Compound	Symmetry	Case	Method	Remark	Result	experiment
Pt3PdSi4	Pm, monoclinic	Fe_Pt (site 2 of 3), site fraction 1/12	DFT (PBEsol)	-	density of states within about 0.4 eV of the Fermi energy 0.255 states/eV per atom	-
Hf3ZrS5Se3	Cm, monoclinic	-	PBE+D3(BJ)	-	cell volume per atom 23 Å³ per atom	-
Co	Fm-3m	-	DFT (PBE)	-	density of states within about 0.4 eV of the Fermi energy 1.121 states/eV per atom; spin polarization ratio near the Fermi energy -58.78 %; maximum atom-resolved spin moment 1.602 μB	Co (cubic close-packed (fcc), nanocrystalline, Fm-3m): ordered moment 1.8 μB (film, 21.6 nm, for Co, 300 K, SQUID magnetometry)
Ti2TaWSi4	Pmm2, orthorhombic	-	r2SCAN meta-GGA	-	a-axis lattice constant 3.035 Å; cell length b 8.094 Å; c-axis length 4.866 Å; calculated density 7.958 g cm⁻³; average distance from each atom to its closest neighbor 2.613 Å; mean interatomic distance between tungsten and its 12 nearest neighbouring atoms 2.765 Å	-
PdNi	Pmmn, orthorhombic	-	DFT (PBE)	-	frequency of the lowest Γ-point optical mode (negative values denote imaginary frequencies) 110.1 cm⁻¹	-
cubic La3BePS4	P-43m, #215	substitutional Ag on the Be site, substituted fraction x = 1/4	DFT (PBEsol)	doubtful	M_tot per cell 0.299 μB; maximum atom-resolved spin moment 0.025 μB	-
Sr2ZrTiO6	Fm-3m, cubic	-	PBE+U	-	cell volume per atom 13 Å³ per atom	-
MnP2GeSe6	C2, monoclinic	atomically thin sheet, 2-layer	DFT-LDA	-	electron affinity χ 4.5 eV	-